Simulation summary

Formula, Symmetry, Case, Method, Remark, V/N [Å3/atom], observed
Pb4GeCSn2, P-4m2, "(2,2) superlattice", LDA, doubtful: it relaxed to a cell whose proportions differ from the given one's by over 8%, 28.7, -
SnPbP2, P2/m, "(1,1) superlattice", PBE, -, 28.5, -
MoWS2Te2, P3m1, "(1,1) superlattice", PET-MAD-S 1.6+D3(BJ) (machine-learned potential), -, 21.1, -
Mg2SnSiO6, R3, -, MACE-MPA-0 (machine-learned potential), -, 10.1, -
TiHfCN, P4/mmm, -, MACE-MPA-0 (machine-learned potential), -, 11.1, -
Ca2SrMgSi2, P2_1/c, "(2,2) superlattice", PBE, -, 27.5, -
WZ indium monophosphide, -, -, PBE, -, 26.4, InP (F-43m): volume = 25.03 Å³/atom (diffraction)
CoPdNi2Ge2Si2, Pm, "(2,2) superlattice", PET-OMat-S (machine-learned potential), -, 13.5, -
DyIr3B2, P6/mmm, -, PBEsol, -, 13.2, -
In4AsPSb2, P222, "(3,3) superlattice", PBEsol, -, 30.6, -
Ba2AgAuBi2, P-3m1, "(2,2) superlattice", optB88-vdW, -, 33.1, -
4H-zinc monosulfide, -, -, PBEsol, -, 19.2, "volume = 19.81 Å³/atom (4-layer polytype, diffraction)"
IrPt, R-3m, "(1,1) superlattice", r2SCAN, -, 14.8, -
ordered CdTe0.5Se0.5, P3m1, -, PBE+D3(BJ), -, 32.0, -
NbW, P4/nmm, "(2,2) superlattice", r²SCAN+D3(BJ)-ATM, -, 16.7, -
FeRuCo2Ni2, Pm, "(1,1) superlattice", MACE-MPA-0 (machine-learned potential), -, 11.7, -
MoCrAlC, P63mc, -, LDA, -, 11.8, -
wurtzite aluminium antimonide, -, -, PBEsol, -, 29.3, AlSb (F-43m): volume = 28.86 Å³/atom (diffraction)
TiReS2TeSe, P3m1, "(1,1) superlattice", rev-vdW-DF2, -, 21.0, -
CsSnBrI2 perovskite, P4/mmm, -, PBEsol, -, 43.9, -
PbHgSe2, P3m1, -, SevenNet-l3i5 (machine-learned potential), -, 35.4, -
3R-moly disulfide, -, -, PBE+D3(BJ), -, 17.2, volume = 17.73 Å³/atom (diffraction)
CdZn3Se2Te2, P3m1, -, r2SCAN, -, 27.0, -
MoWTe2Se2, P3m1, "(2,2) superlattice", rev-vdW-DF2, -, 22.9, -